DFT results

HfNi2Si2 [I4/mmm, no. 139], pressure: 6 GPa by DFT-PBE -> lattice parameter a 3.707 Å, cell parameter along the c axis 9.617 Å, volumetric mass density 8.849 g cm⁻³, average nearest-neighbor distance ⟨d_NN⟩ 2.367 Å, min. Ni–1NN distance 2.244 Å, longest Ni bond length in the first coordination shell 2.244 Å
MoTaS4 [P-6m2] by PBE+D3(BJ) -> E_f -1.1 eV/atom
Ge5C7 [Pmm2, no. 25] by PET-OMAD-S (machine-learned potential) (remark: without LO-TO splitting) -> top zone-centre optical mode 952 cm-1
LuGe2 [Cmmm, no. 65], biaxially strained by +1% in the (100) plane by DFT-PBEsol -> V/N 19 Å^3/atom
Gd2O3 (gadolinia) [P-4m2, no. 115] by DFT-PBEsol -> V/N 16 Å^3/atom [measured: Gd2O3 (Ia-3): volume 15.80 Å³/atom (293 K, diffraction)]
TiTaAl2 [Cmmm, no. 65] by DFT-PBEsol -> V/N 16 Å^3/atom
Al3PAsSb [Cm, no. 8], biaxially strained by +3% in the (001) plane by DFT-PBE -> E_strain 15.86 meV atom⁻¹, average of the two in-plane principal stresses (tension taken as positive) 3.329 GPa
Sr4In2PN [Amm2, no. 38], uniaxial strain ε = -1% along [100] by DFT-PBE -> calculated bandgap energy 0.0 eV
CoCu [P3m1, no. 156], biaxially strained by +1% in the (0001) plane by DFT-r2SCAN -> net magnetic moment μ 0.9 μ_B/atom
rock-salt vanadium mononitride [Fm-3m, no. 225], in the VO lattice by DFT-PBEsol -> average nearest-neighbor distance ⟨d_NN⟩ 2.065 Å, N-site bond length averaged over the 6 nearest neighbours 2.065 Å
Fe3NiB4 [Imm2] by DFT-PBEsol -> DOS within ~0.2 eV of E_F 0.532 states/eV per atom, spin polarisation in the vicinity of the Fermi level -54.71 %, largest atomic spin magnetic moment 1.347 μB
WCoGe2Si2 [P4/mmm, no. 123], in the WMoGe2Si2 lattice by DFT-PBEsol -> average nearest-neighbor distance ⟨d_NN⟩ 2.588 Å, Co-site bond length averaged over the 10 nearest neighbours 2.630 Å
NbWSe4 [P-6m2, no. 187] by GFN1-xTB (tight binding) -> V/N 18 Å^3/atom
Cu3AsSe4 [I-42m], -0.75% biaxial strain in the (100) plane by PET-OMAD-S (machine-learned potential) -> E_strain 0.502 meV atom⁻¹, average of the two in-plane principal stresses (tension taken as positive) -0.510 GPa
AuCuAl4 [Cccm, no. 66] by DFT-PBEsol -> E_f -0.2 eV/atom
Ag5CuSn2 [Pm, no. 6], uniaxial strain ε = +0.5% along [001] by DFT-PBEsol -> lattice parameter a 5.036 Å, b 4.697 Å, cell parameter along the c axis 5.919 Å, volumetric mass density 9.964 g cm⁻³, average nearest-neighbor distance ⟨d_NN⟩ 2.849 Å, min. Ag–1NN distance 2.811 Å